First-principles data

formula	space group	system	functional	remark	result	measured
ferroelectric lithium niobate	R3c	based on the r2SCAN crystal structure	r²SCAN with independent particles and HSE06's gap	-	high-frequency dielectric constant ε∞ 4.69	electronic permittivity 4.5 (single crystal, at 1060 nm, square of refractive index at 1.06 um)
Ge3Mo5	P63/mcm	-	revPBE+D3	-	E_form -0.11 eV/atom	-
β′-AlNi2Ti	-	-	vdW-DF3-opt2	-	volume per atom 12.6 Å³ per atom	-
Ba4Cu3Ge20 clathrate	-	-	rVV10	-	volume per atom 24.0 Å³ per atom	volume 22.53 Å³/atom (diffraction)
KI	Fm-3m	-	PBE+D3	-	longitudinal sound speed cl 2.60 km s⁻¹; vT 1.42 km s⁻¹; Debye temperature θD 126 K	longitudinal speed of sound 2.498 km/s (rock salt, single crystal, 300 K, Hill average of single-crystal constants, ultrasonic pulse), transverse speed of sound 1.371 km/s (NaCl structure, polycrystal, derived from elastic constants and density, VRH average), Debye temperature 132 K (rocksalt, calorimetric, low-temperature limit)
B9BaLiO15	R-3c	-	revPBE+D3	-	volume per atom 11.7 Å³ per atom	volume 11.37 Å³/atom (293 K, diffraction)
manganese aluminate spinel	-	-	HSE06+D3	D3 may have made this false	shear modulus (isotropic average) 84.4 GPa; polycrystalline Young's modulus E 223 GPa; Poisson coefficient ν in the isotropic approximation 0.323; C11 284 GPa; C12 174 GPa; C13 174 GPa	shear modulus 88.7 GPa (single crystal, Brillouin scattering), C11 271.3 GPa (single crystal, Brillouin scattering), C12 164.8 GPa (single crystal, Brillouin scattering)
Heusler MnPd2Sn	-	-	SCAN	-	m_spin(Mn) 4.20 μ_B	ordered moment 4.2 μB (for Mn)
monoclinic sodium hexafluoroaluminate	-	-	HSE06	-	calculated VBM–CBM gap 9.13 eV	-
pyrochlore La2Hf2O7	Fd-3m	-	BLYP	-	E_form -3.70 eV/atom	-
Au3Ho	Pmmn	-	AM05	-	volume per atom 18.8 Å³ per atom	volume 19.13 Å³/atom (diffraction)
Co3Al2Si3O12	Ia-3d	-	r²SCAN+D3	D3 may have made this false	C33 327 GPa; C44 95.5 GPa; C66 95.5 GPa	-
pyrite-type manganese diselenide	-	-	r2SCAN	-	cohesive energy E_coh 3.39 eV/atom	-
titanium trisulfide	P21/m	r2SCAN+rVV10 optimized structure	G₀W₀@HSE06	-	calculated minimum direct band gap 1.29 eV	band gap 1.0 eV
B3Ba5FO9	Pnma	based on the r2SCAN crystal structure	HSE06 with spin-orbit coupling	-	calculated minimum direct band gap 5.68 eV	optical gap 5.42 eV (orthorhombic, Sr5(BO3)3F type, single crystal, 80 K, optical absorption)
Ba2Cl2Cu3O4	I4/mmm	-	LDA	-	m_spin(Cu) 0.34 μ_B	ordered moment 0.58 μB (for Cu, 5 K, neutron powder diffraction)
sodium ditungstate	Cmce	-	HSE06, corrected for spin-orbit coupling	-	E_form -2.16 eV/atom	formation enthalpy -574.8 kcal/mol (298 K)
T′-neodymium cuprate	-	-	PBE	4f moments left out	net spin moment 0.01 μB per atom	-
cerium phosphate	P21/c	-	r2SCAN	-	m_spin(Ce) 0.95 μ_B	-
demicheleite-(I) (BiSI)	Pnma	-	vdW-DF2	-	unit-cell parameter a 9.060 Å; b 4.350 Å; length of lattice vector c 10.988 Å	a = 8.516, b = 4.176, c = 10.264 Å (powder, 300 K, synchrotron XRD, on the paper's own axes)
CuMnO2	C2/m	-	optB86b-vdW	-	m_spin(Mn) 3.09 μ_B	ordered moment 3.03 μB (for Mn, 4 K, neutron powder diffraction)
C54 TiSi2	Fddd	-	RPBE	-	volume per atom 14.4 Å³ per atom	volume 14.14 Å³/atom (diffraction)
perovskite lanthanum scandate	-	-	r²SCAN+D4	-	unit-cell parameter a 5.779 Å; b 8.076 Å; length of lattice vector c 5.667 Å	a = 5.794, b = 8.095, c = 5.678 Å (295 K, on the paper's own axes)
potassium titanyl arsenate	Pna21	-	r²SCANh	-	E_form -2.37 eV/atom	-